Simulation summary

Calculations on CeW2CN2 (C2/m) with GGA-PBE yield a density of 12.64 g/cm³, an energy above competing phases of 139 meV/atom, a cohesive energy of 7.18 eV/atom and a states at Fermi level of 0.49 per eV per atom.

With r2SCAN+rVV10, we obtain for LiTiCl4 (C2, #5) an energy of formation of -2.00 eV/atom.

Calculations on In4Sb3P (Pmm2) with r2SCAN+rVV10 yield a net moment of 0.00 μB/atom.

Calculations on SrCaMnSb2 (Pna21, #33) with r²SCAN yield a largest atomic moment of 4.15 μB, a magnetisation of 0.00 T and a lead of parallel spins over the best other order of -95.2 meV per magnetic atom.

Calculations on ScMn2B2 (I4/mmm, #139) with r²SCAN yield a bulk modulus of 144 GPa.

With HSE, we obtain for LaPmO3 (Cm) (remark: 4f levels left out) a calculated least direct gap of 5.18 eV.

Calculations on BeHPO4·H2O (Cc, #9) with HSE yield a calculated band gap of 7.72 eV.

With GGA-PBE, we obtain for Cs2Fe2O3Cl2 (R32) a largest atomic moment of 3.13 μB, a magnetisation of 0.00 T and a lead of parallel spins over the best other order of -637 meV per magnetic atom.

With HSE06 with spin-orbit coupling, we obtain for AlSbTe (C2/m, #12) a band gap with spin-orbit coupling in HSE06 of 1.71 eV, a spin splitting at the valence edge in HSE06 of 0.000 meV, a Rashba coefficient of the valence edge in HSE06 of 0.00 eV Å, a spin splitting at the conduction edge in HSE06 of 0.000 meV, a Rashba coefficient of the conduction edge in HSE06 of 0.00 eV Å and a valley splitting of the valence edge in HSE06 of 0.000 meV.

Calculations on Na2PdH3 (Immm) with r2SCANh yield a density of 3.52 g/cm³.

Measurements on Li3TaO4 (C2/c) find a volume of 9.39 Å³/atom (diffraction). With GGA-PBE, we obtain for Li3TaO4 (Pmn21) a volume of 11.6 Å³/atom.

Experimentally, Cu4O3 (paramelaconite, I41/amd) has a smallest direct gap of 1.37 eV (film, 300 K, UV-Vis-NIR transmission and reflectance). With r2SCAN+rVV10, we obtain for paramelaconite (Cu4O3) a calculated least direct gap of 0.73 eV.

Calculations on KLiCrO4 (P63, #173) with GGA-PBE yield an energy of formation of -2.06 eV/atom.

Calculations on RuVO4 (Cmmm) with GGA-PBE yield a shear modulus of 110 GPa and a Young's modulus of 286 GPa.

Calculations on Mn3FeB4 (Imm2, #44) with GGA-PBE yield a largest atomic moment of 1.72 μB, a magnetisation of 1.20 T, a size of the spin polarisation at Fermi level of 18 % and a lead of parallel spins over the best other order of 8 meV per magnetic atom.

With r2SCAN+U, we obtain for CsMnBr4 (C2221) (remark: the magnetic order is undecided) a largest atomic moment of 4.01 μB, a magnetisation of 0.18 T and a lead of parallel spins over the best other order of 0.0 meV per magnetic atom.